[DFT (LDA)] HgCsSbSe3 [Cmc2_1]: heat of formation = -0.5 eV per atom
[DFT (r2SCAN)] PdK2Cl4 [P4/mmm], neutral chlorine vacancy (VCl), periodic cell with 28 atoms: calculated widest DOS gap near the Fermi level EF = 1.898 eV, calculated energy of the lowest unoccupied state relative to the highest occupied state = 0.786 eV; vs expt.: undoped PdK2Cl4 (P4/mmm): optical gap 1.83 eV (single crystal, 8 K, optical absorption)